Calculated properties

calcium hexaboride (CaB$_6$) (Pm-3m, no. 221) (-1.5% uniaxial strain along [001]) was studied in DFT (r2SCAN), where its average volume per atom equals 10.0 Å3/atom. As measured, unstrained CaB6 (Pm-3m) has a volume of 10.17 Å³/atom (diffraction).